Calculated properties

rev-vdW-DF2 predicts that TaTe4Zr (space group No. 164) (+1.5% uniaxial strain along [11-20]) has a density of states within about 0.2 eV of the Fermi energy of 0.574 states/eV per atom. r2SCAN meta-GGA gives B1 aluminum antimonide (remark: without LO-TO splitting) a highest phonon wavenumber at q = 0 (without LO–TO splitting) of 162 cm-1. As measured, AlSb (F-43m) has a highest zone-centre phonon of 319 cm⁻¹ (infrared reststrahlen reflectivity). Vashishta (force field) gives silicon dioxide (space group No. 181) (-3.6% biaxial strain in the (11-20) plane) a mean atomic volume of 12.7 Å3/atom. Experimentally, unstrained SiO2 (P6222) has a volume of 13.23 Å³/atom (diffraction). DFT-LDA gives rock-salt RbBr (space group Fm-3m) (-1.5% biaxial strain in the (110) plane) a hole effective mass (harmonic mean over directions) of 1.151 mₑ, a strain energy of 1.657 meV/atom and an average in-plane normal stress (+ tensile, − compressive) of -0.487 GPa. rigid-ion Morse (force field) predicts that h-magnesia (at 8 GPa) has a lowest Γ-point phonon frequency excluding acoustic modes (imaginary reported as negative) of 262.2 cm-1. DFT (PBE) gives WHfCAl (space group R3m) a stiffness matrix element C13 of 105.4 GPa, a stiffness matrix element C33 of 281.7 GPa, a stiffness matrix element C44 of 41.69 GPa, a Poisson's ratio (Voigt–Reuss–Hill average) of 0.314, a longitudinal acoustic velocity (polycrystalline average) of 4.843 km/s and an isotropic aggregate VS of 2.523 km/s. r2SCAN meta-GGA predicts that L10 NiFe (space group P4/mmm) has a net magnetization of 1.74 μ_B/atom. In the lab, Fe0.5Ni0.5 (alloy, Fm-3m) shows a saturation moment per atom of 1.56 μB (single crystal, 300 K, disordered, volume magnetization). DFT (PBEsol) gives CrMo3N4 (space group No. 164) (P3m1 order with 12% unlike pairs) a mean atomic volume of 9.3 Å3/atom. r2SCAN+rVV10 gives β-tungsten monoboride (space group No. 63) (+1.5% uniaxial strain along [001]) a density of states within about 0.2 eV of the Fermi energy of 0.364 states/eV per atom and an average electron speed at the Fermi level of 7.087 10⁵ m/s. DFT (PBEsol) gives manganese monosulfide (space group No. 186) (at 2 GPa) (remark: doubtful) a ρ_calc of 5.737 g/cm³, a mean nearest-neighbor separation of 2.140 Å and a shortest Mn–X distance (X any atom) of 2.140 Å. When MnS (Fm-3m) at ambient pressure is measured, the density is 3990 kg/m³, or 3.99 g/cm³ (298 K). DFT (PBE) gives ErFH (space group No. 216) (at 12 GPa) a net magnetization of 0.67 μ_B/atom. DFT (PBE) gives AlGaO6Sc2 (space group No. 8) (+2.4% biaxial strain in the (010) plane) a strain energy of 13.35 meV/atom and an average in-plane normal stress (+ tensile, − compressive) of 7.953 GPa. DFT-LDA gives half-Heusler FeSbTa a hole effective mass (harmonic mean over directions) of 0.950 mₑ. DFT-LDA predicts that a sheet of ZrSnP2Cl2 (on the lattice of ZrTiP2Cl2) (remark: doubtful) has a work function of 4.86 eV. DFT (PBE) predicts that AlBNAs (space group Pmm2) (on the lattice of GaBNAs) has a density of states within about 0.2 eV of the Fermi energy of 0.303 states/eV per atom and an average electron speed at the Fermi level of 5.848 10⁵ m/s. DFT (PBEsol) predicts that CaCrF4 (space group No. 140) (no spin) has a length of lattice vector a of 5.431 Å, a cell length c of 10.15 Å, a ρ_calc of 3.727 g/cm³ and a mean nearest-neighbor separation of 1.997 Å. When CaCrF4 (KBrF4 type, I4/mcm) is measured, a = 5.45, c = 10.62 Å. DFT-LDA gives 1T-hafnium disulphide (+1% uniaxial strain along [1-100]) (remark: doubtful) an effective mass of electrons of 0.53 mₑ. DFT (PBE) gives Ba2O6TiZr (space group No. 225) a bulk elastic modulus of 157 GPa. PBE+D3 gives Au (space group Im-3m) (remark: doubtful) a density of states within about 0.2 eV of the Fermi energy of 0.284 states/eV per atom and an average electron speed at the Fermi level of 14.06 10⁵ m/s. PET-OMat-S (machine-learned potential) gives ordered Sn0.5Si0.5 (space group No. 51) (Pmm2 order with 50% unlike pairs) a mean atomic volume of 27.7 Å3/atom. PET-OMat-S (machine-learned potential) predicts that Ge3SSe3Sn (space group No. 25) has a formation energy from the elements of -0.26 eV per atom. DFT-LDA predicts that a 2D sheet of ordered Ge0.5Sn0.5Se2 has a calculated direct band gap of 0.312 eV. DFT (PBEsol) gives CaZrO2I2 (space group P4mm) (at 2 GPa) a calculated band gap of 1.01 eV. DFT (PBE) predicts that BFN (space group No. 123) (no spin) has a length of lattice vector a of 4.042 Å, a cell length c of 7.977 Å, a ρ_calc of 6.616 g/cm³ and a mean nearest-neighbor separation of 2.144 Å. DFT (PBE) gives ordered AlP0.5Sb0.5 (space group No. 115) (+2.4% uniaxial strain along [100], other dimensions held) a lowest Γ-point phonon frequency excluding acoustic modes (imaginary reported as negative) of 101.7 cm-1. PET-OMat-S (machine-learned potential) predicts that Al2In4P3Sb3 (space group No. 8) (+1.5% biaxial strain in the (001) plane) has a strain energy of 4.058 meV/atom and an average in-plane normal stress (+ tensile, − compressive) of 1.469 GPa. optB88-vdW gives TaNbAs2 (space group Pmm2) a mean atomic volume of 18.0 Å3/atom. GFN1-xTB (tight binding) predicts that luzonite Al0.25Ga0.75As (space group No. 215) has a mean atomic volume of 23.4 Å3/atom. DFT (PBEsol) predicts that silver(I) carbonate (space group No. 11) (-1.6% uniaxial strain along [010]) has a mean atomic volume of 12.3 Å3/atom. In the lab, unstrained Ag2CO3 (P21/m) shows a volume of 12.57 Å³/atom (diffraction). DFT (PBEsol) gives RbAu (space group Pm-3m) (-1.5% biaxial strain in the (001) plane) a mean atomic volume of 32.1 Å3/atom. In experiments on unstrained RbAu (Pm-3m), the volume is 34.64 Å³/atom (diffraction). HSE06 hybrid DFT predicts that ordered CdS0.5Se0.5 (space group No. 187) has a calculated direct band gap of 1.175 eV. DFT (PBEsol) gives As4CMoW4 (space group No. 156) a length of lattice vector a of 3.182 Å, a cell length c of 16.71 Å, a ρ_calc of 12.96 g/cm³ and a mean nearest-neighbor separation of 2.454 Å.